Q: What does r2SCAN+rVV10 give for monoclinic HfSSe (space group P2_1/m, no. 11) (uniaxial strain ε = +1.6% along [001]) (remark: without LO-TO splitting)?
A: The highest Γ-point phonon frequency is 311 cm-1.

Q: What does DFT (PBEsol) give for AgNiAsBr (space group R3m) (at 4.5 GPa)?
A: The mean density of states in a window of roughly ±0.2 eV centred on EF is 0.609 states/eV per atom and the average vF is 3.498 10⁵ m/s.

Q: What does B3LYP give for tetragonal ordered KCl0.5Br0.5 (space group P4/mmm, no. 123)?
A: The calculated smallest direct gap is 6.115 eV.

Task: estimate the PBE+D4 result for monoclinic InGaO3 (space group Cm, no. 8).
Answer: volume per atom 15 Å^3/atom
Experiment gives InGaO3 (P63/mmc) a volume of 11.42 Å³/atom (diffraction).